Calculated properties

When Ti$_2$Nb$_3$N$_5$ (No. 166) is calculated with MACE-MPA-0 (machine-learned potential), the formation energy is -1.3 eV/atom.
When Ba2TiSiO6 (Fm-3m) is calculated with HSE06 hybrid DFT, the calculated band gap is 3.7 eV.
We ran r2SCAN+D3(BJ) on PbSnI6 (R3) (-0.8% uniaxial strain along [11-20]) and found that its hole mass (harmonic mean over directions) is 1.015 m_e, its energy relative to the unstrained cell is 0.141 meV/atom and its uniaxial stress, positive in tension is -0.121 GPa.
When NaAuSe (P63/mmc) is calculated with HSEsol, the calculated band gap is 0.0 eV.
When Na4I3Cl (Pm-3m) is calculated with WC, the calculated band gap is 3.7 eV.
When GeSi3O8 (Immm) (+3% biaxial strain in the (010) plane, other dimensions held) is calculated with DFT (PBEsol), the lowest optical phonon at the zone centre (negative if imaginary) is 197.7 cm⁻¹.
We ran PET-OMat-S (machine-learned potential) on In (indium) (No. 166) (remark: doubtful) and found that its volume is 28 Å³/atom. As measured, In (I4/mmm) has a volume of 25.49 Å³/atom (diffraction).
When SrBiO$_2$I (No. 63) ((010)-plane biaxial strain: +1%) is calculated with DFT (PBEsol), the calculated smallest direct gap is 3.145 eV.
We ran DFT (PBEsol) on LiAsF$_6$ (lithium hexafluoroarsenate) (No. 148) and found that its formation energy is -2.3 eV/atom.
When SiC (silicon carbide) (No. 187) is calculated with PET-OMAD-S (machine-learned potential), the formation energy is 1.0 eV/atom. In the lab, SiC (3C, F-43m) shows a formation enthalpy of -0.325 eV/atom (298 K).
We ran r2SCAN meta-GGA on MnCoPd3Pt3 (Pmm2) and found that its magnetic moment is 1.0 μB/atom.
When LiCaGaP2 (I-4m2) is calculated with DFT (PBEsol), the density is 3.304 g/cm³, the mean distance to the nearest neighbour is 2.572 Å, the lattice constant a is 3.807 Å, the lattice constant c is 12.39 Å and the mean distance from the Ca site to its 8 nearest neighbours is 3.122 Å.
When ordered Sn$_{1.5}$Ge$_{1.5}$Pb$_2$ (No. 44) is calculated with DFT (PBE) (remark: without LO-TO splitting), the highest zone-center phonon is 204 cm-1.
We ran RPBE on CoZnTe2 (P-3m1) and found that its density of states within about 0.2 eV of the Fermi level is 0.746 states/eV per atom and its mean Fermi velocity is 3.998 10⁵ m/s.
When TaRe2 (I4/mmm) is calculated with PET-OMat-S (machine-learned potential), the elastic constant C44 is 144.9 GPa, the Poisson's ratio (Hill average) is 0.300, the longitudinal speed of sound in a polycrystal is 4.952 km/s, the transverse speed of sound in a polycrystal is 2.646 km/s and the elastic Debye temperature is 348.9 K.
We ran rev-vdW-DF2 on MnBi$_2$Te$_4$ (No. 166) ((0001)-plane biaxial strain: +3%) and found that its volume is 32 Å³/atom. As measured, unstrained MnBi2Te4 (R-3m) has a volume of 31.69 Å³/atom (diffraction).